Simulation summary

CoPt₃ in Pm-3m, cubic, +1.5% strain along [110], no Poisson relaxation; PBEsol; maximum local spin moment: 1.935 μ_B; uniaxial normal stress (compression negative): 5.887 GPa [expt.: unstrained CoPt3 (Pm-3m): ordered moment = 1.64 μB (for Co, polarized neutron diffraction)]
Sr₂Zn₂GeSn in P-6m2, hexagonal; HSE12s; N(E) within ~0.2 eV of EF: 0.184 states/eV per atom; arithmetic mean of the Voigt and Reuss shear moduli: 34.85 GPa; VRH-averaged elastic modulus E: 82.48 GPa; C11: 114.3 GPa; C12: 23.85 GPa; C13: 20.74 GPa
CrB in Cmcm, +4.5% shear strain between [001] and [010]; r2SCAN; average nearest-neighbor distance: 1.939 Å; d_min(B–first shell): 1.747 Å; distance from B to its farthest first-shell neighbor: 1.796 Å
Zr₂V₂PtSe₁₀ in P3m1, trigonal, with the lattice vectors of Zr₂Sn₂PtSe₁₀; rev-vdW-DF2; N(E) within ~0.4 eV of EF: 0.509 states/eV per atom; spin polarisation in the vicinity of the Fermi level: 68.09 %; maximum local spin moment: 1.470 μ_B
SrVF₆ in R-3m, rhombohedral; HSE06; maximum local spin moment: 0.955 μ_B
Mg2RuH6 in Fm-3m, +2% uniaxial strain along [111]; MACE-MPA-0 (machine-learned potential); atomic volume: 8.3 Å3/atom
Ru₄Au₅ in I4/mmm, tetragonal; PBEsol; bulk elastic modulus: 221 GPa
Ba₂Ag₃Se₂P₂ in I4/mmm, tetragonal; PBEsol; atomic volume: 24.6 Å3/atom
Cu₃AsSe₄ in Pc, monoclinic; r2SCAN; N(E) within ~0.4 eV of EF: 0.599 states/eV per atom; energy difference ΔE with respect to the I-42m ordered configuration: 46.75 meV/atom
Rh₂Pt₇ in Fmmm, orthorhombic; PET-OMat-S (machine-learned potential) (remark: without LO-TO splitting); ω_max(Γ): 181 cm-1
Mg₄Sn₃S₇ in Imm2, orthorhombic; PBEsol; calculated E_gap: 0.23 eV
TiAu2In in P4/mmm; r2SCAN; N(E) within ~0.2 eV of EF: 0.472 states/eV per atom; Fermi velocity averaged over the Fermi surface: 6.363 10⁵ m/s; spin polarisation in the vicinity of the Fermi level: 9.38 %; maximum local spin moment: 0.820 μ_B
LaTaP₂ in R-3m, rhombohedral; r2SCAN; E_f: -1.20 eV atom⁻¹
Sc₂InSe in R3m, rhombohedral, with the lattice vectors of Sc₂InS; r2SCAN; N(E) within ~0.2 eV of EF: 0.577 states/eV per atom; Fermi velocity averaged over the Fermi surface: 3.684 10⁵ m/s
Tl₂HfCl₄Br₂ in C2/m, monoclinic; r2SCAN; E_f: -1.69 eV atom⁻¹
Fe₆GaTl in P4/mmm, tetragonal; BEEF-vdW; N(E) within ~0.2 eV of EF: 0.486 states/eV per atom; spin polarisation in the vicinity of the Fermi level: -56.57 %; maximum local spin moment: 2.496 μ_B
VPt2S3Se3 in Cm, on the lattice of SnPt2S3Se3; rev-vdW-DF2; N(E) within ~0.2 eV of EF: 0.549 states/eV per atom; spin polarisation in the vicinity of the Fermi level: 75.57 %; maximum local spin moment: 1.341 μ_B
TiMoCo3Pt3 in P-4m2, -0.75% biaxial strain in the (001) plane; PBEsol+DMFT; largest long-lived d-shell local moment in the paramagnetic state: 0.929 μ_B; largest equal-time local magnetic moment of any d shell: 1.784 μ_B; quasiparticle mass renormalization: 1.885
NaAc₂FeSe₆ in Fm-3m, cubic; optB88-vdW (remark: doubtful: it includes the strain energy of another functional's geometry); E_f: -1.09 eV atom⁻¹
K₄NiPdTe₄ in C2/m, monoclinic; r2SCAN; E_f: -0.88 eV atom⁻¹
Sc₂GeO₄ in R-3m, rhombohedral, at a pressure of 1.5 GPa; HSE06; calculated direct band gap: 3.243 eV
AuInS₂ in P4₂/m, tetragonal, (001) plane strained biaxially by +0.5%; r2SCAN (remark: doubtful: it relaxed to a cell whose proportions differ from the given one's by over 8%); atomic volume: 30.1 Å3/atom
epsilon-FeSi in P2₁3, cubic; HSE06; calculated E_gap: 1.47 eV [expt.: band gap = 0.06 eV (B20 cubic chiral, single crystal, electrical resistivity)]
Ni₂Cu₃ in Immm, orthorhombic; r2SCAN (remark: doubtful); atomic volume: 11.0 Å3/atom